DFT results

titanium tungsten carbide Ti3WC4 in No. 166 by the Boltzmann equation for a metal (r2SCAN, scaled by Ziman's formula, with PBEsol's spin-orbit correction) → electrical resistivity due to phonon scattering at 77 K in the Ziman approximation, using r2SCAN with any correction for spin-orbit interaction 5.13 μΩ cm
calcium tungsten oxide Ca3WO6 in No. 148 by r2SCAN+U → V/N 13.9 Å3/atom; vs experiment: Ca3WO6 (P21/c): volume = 12.91 Å³/atom (diffraction)
strontium neodymium nickel oxide SrNd3Ni2O8 in No. 38 by r2SCAN+U (remark: 4f moments left out; the magnetic order is undecided) → maximum local magnetic moment 1.51 μ_B, saturation magnetisation μ_0M_s 0.00 T, lowest energy among non-FM spin configurations, referenced to FM 0.0 meV per magnetic atom
chromium titanium tantalum oxide CrTiTaO6 in No. 102 by r2SCAN+U → bulk modulus K 235 GPa
silver aluminum tin sulfide AgAlSnS4 in No. 74 by r2SCAN+rVV10 → V/N 20.4 Å3/atom
calcium indium niobium oxide Ca10InNb5O24 in No. 1 by HSE06 hybrid DFT → net magnetization 0.00 μ_B/atom
Cu2Sn in P63/mmc, (0001) surface by r2SCAN+rVV10 (remark: perhaps lowered by a distortion) → surface formation energy 0.36 J/m2
silver mercury gallium sulfide AgHg2GaS4 in No. 31, (230) surface plane by r2SCAN+rVV10 (remark: perhaps lowered by a distortion) → surface formation energy 0.40 J/m2
radium niobium oxide RaNb2O6 in No. 20 by r2SCAN meta-GGA → net magnetization 0.00 μ_B/atom
mercury zinc telluride Hg2ZnTe3 in No. 9, temperature: 300 by GGA-PBEsol → 4ph share of the total scattering rate of heat-carrying phonons in a PBEsol phonon BTE calculation at room temperature 32.3 %, PBEsol BTE phonon MFP at 50% thermal conductivity accumulation at room temperature 124.4 nm
strontium calcium titanium oxide Sr3CaTi4O12 in No. 229 by MPB, on r2SCAN with the gap of HSE06 → shortest anomalous-dispersion wavelength λ_min of a waveguide 691 nm
monoclinic Lu2O3 in C2/m by r2SCAN meta-GGA → lattice thermal conductivity κa at room temperature from r2SCAN BTE calculations 4.39 W m-1 K-1, lattice thermal conductivity along the b axis at room temperature (BTE, r2SCAN) 6.14 W m-1 K-1, c-axis lattice thermal conductivity at room temperature from the Boltzmann transport equation with r2SCAN 4.41 W m-1 K-1, thermal-conductivity-weighted median phonon mean free path at room temperature from r2SCAN BTE calculations 33.2 nm, average LTC at room temperature excluding isotope scattering, from r2SCAN Boltzmann transport calculations 4.99 W m-1 K-1, Γ_4ph/Γ_total of heat-carrying phonons at room temperature (r2SCAN, BTE) 10.5 %; vs experiment: Lu2O3 (Ia-3): thermal conductivity = 12.6 W/(m K) (single crystal, undoped); Lu2O3 (bixbyite, Ia-3): thermal conductivity = 12.2 W/(m K) (298 K, undoped)